Computed values

crystal	space group	theory	volume [Å³/atom]	measured
Zr3TiRe8	P3m1	r2SCAN	17.1	-
cubic MgZn$_{3}$O$_{4}$	Pm$\bar{3}$m	PBEsol	9.7	-
orthorhombic TaNb$_{2}$C$_{3}$	Immm	PBEsol	11.0	-
CdHg3Br8	Pmm2	LDA	30.4	-
Sc2Se2Te	I-4m2	SevenNet-0 (machine-learned potential)	29.2	-
ZnTe	F-43m	LDA	26.6	volume = 28.22 Å³/atom (diffraction)
ScTaNb2Re2	Imm2	PET-OMAD-S (machine-learned potential)	17.6	-
scheelite-type PbMoO$_{4}$	-	PET-OMat-S (machine-learned potential)	15.5	volume = 14.90 Å³/atom (diffraction)
monoclinic Bi$_{4}$I$_{3}$Br	Cm	r2SCAN+D3(BJ)	39.8	-
monoclinic InGaO3	C2/m	r2SCAN	12.3	InGaO3 (P63/mmc): volume = 11.42 Å³/atom (diffraction)
Si3As4	P-43m	revPBE+D3(BJ)	20.5	-
monoclinic ZrO$_{2}$	P2$_{1}$/c	PBE	12.0	volume = 11.72 Å³/atom (diffraction)
monoclinic Co$_{4}$HfZrSi$_{4}$	C2/m	PET-OMat-S (machine-learned potential)	13.5	-
monoclinic AgPS$_{3}$	C2/m	PBE	25.2	volume = 21.13 Å³/atom (diffraction)
orthorhombic In$_{4}$GaSbAs$_{4}$	Imm2	MACE-MPA-0+D3(BJ) (machine-learned potential)	28.6	-
rhombohedral TaS$_{2}$	R$\bar{3}$m	PBE+D3(BJ)	19.0	TaS2 (Fmm2): volume = 35.06 Å³/atom (diffraction)
cubic BaSrZrPbO$_{6}$	F$\bar{4}$3m	MACE-MPA-0+D3(BJ) (machine-learned potential)	15.3	-
rhombohedral BaSr$_{4}$	R$\bar{3}$m	r2SCAN	58.4	-
ε-TaN	P$\bar{6}$2m	PBEsol	11.2	volume = 11.34 Å³/atom (diffraction)
MgZnCd2O4	Cmc21	PBEsol	13.9	-
trigonal Ta$_{3}$NbV$_{2}$N$_{6}$	P3	MACE-MPA-0 (machine-learned potential)	10.7	-
monoclinic SnGe$_{4}$	C2/m	GFN1-xTB (tight binding)	25.7	-
orthorhombic HfNbB$_{4}$	Immm	PBEsol	9.4	-
orthorhombic MgCd$_{2}$Zn$_{3}$O$_{6}$	Pmmm	PBEsol	10.9	-